## Dy2TeS2 (#71)
HSE06 results
volume: 30.1 Å³ per atom

## La2GdSi2 (#127)
r2SCAN results
volume: 27.2 Å³ per atom

## MgCdTeS (#160)
r²SCAN+rVV10 results
volume: 28.4 Å³ per atom

## Bi(HSeO3)(SeO3) (Cc)
r²SCAN+D4 results
volume: 14.4 Å³ per atom

## Hf4AlSi (#97)
r²SCAN+rVV10 results
volume: 19.2 Å³ per atom

## YPd2Si2 (I4/mmm)
r2SCAN results
volume: 17.0 Å³ per atom

## BiInTe (#164)
HSE06 results
volume: 37.8 Å³ per atom

## Ba2ZnTeO6 (#12)
r²SCANh results
volume: 14.0 Å³ per atom

## ZnAl2GeN4 (I-42m)
r²SCANh results
volume: 10.8 Å³ per atom

## cubic perovskite BaSnO3
r²SCANh results
volume: 14.0 Å³ per atom
experiment: volume 13.87 Å³/atom (diffraction)

## Ba2Ti11O24 (#1)
r²SCAN+rVV10 results
volume: 12.0 Å³ per atom

## BaW2O4(PO4)2 (#14)
r2SCAN results
volume: 13.6 Å³ per atom

## K3P (#194)
HSE06+D3 results
volume: 32.1 Å³ per atom

## Pb2Y2O7 (#227)
r2SCAN results
volume: 13.8 Å³ per atom

## spinel Ni2GeO4
r²SCAN+U+rVV10 results
volume: 9.9 Å³ per atom

## Sc2BC2 (#139)
r2SCAN results
volume: 11.8 Å³ per atom

## Na6ZnO4 (#186)
HSE06 results
volume: 13.1 Å³ per atom

## ZrSnO4 (#65)
r2SCAN results
volume: 12.5 Å³ per atom

## La2O2(SO4) (C2/c)
r2SCAN results
volume: 13.7 Å³ per atom

## SrSc2O4 (Cmcm)
PBE0 results
volume: 12.5 Å³ per atom

## Tl3SbBr6 (#14)
HSE06+D3 results
volume: 35.4 Å³ per atom

## GeNb2O6 (#15)
HSE06 results
volume: 12.6 Å³ per atom

## Hf4ZnN2 (Cmcm)
r2SCAN results
volume: 14.8 Å³ per atom

## Y6RuO12 (#148)
r2SCAN results
volume: 13.4 Å³ per atom

## GdZnAsO (#129)
r2SCAN results
volume: 17.6 Å³ per atom

## double perovskite Ba2MnMoO6
r²SCAN+U results
volume: 13.8 Å³ per atom
experiment: volume 13.62 Å³/atom (diffraction)

## Y2HfO5 (#63)
HSE06 results
volume: 15.4 Å³ per atom

## Y2Co2Zn (Immm)
r2SCAN results
volume: 18.6 Å³ per atom

## rocksalt GeSe (#225)
r²SCAN+rVV10 results
volume: 21.9 Å³ per atom
experiment: GeSe (Pnma): volume 22.91 Å³/atom (diffraction)

## SbS (P-3m1)
rev-vdW-DF2 results
volume: 25.6 Å³ per atom

## orthorhombic LaScO3 (#62)
r2SCAN results
volume: 13.3 Å³ per atom
experiment: volume 13.31 Å³/atom (diffraction)

## FeCoB2 (#26)
r2SCAN results
volume: 7.8 Å³ per atom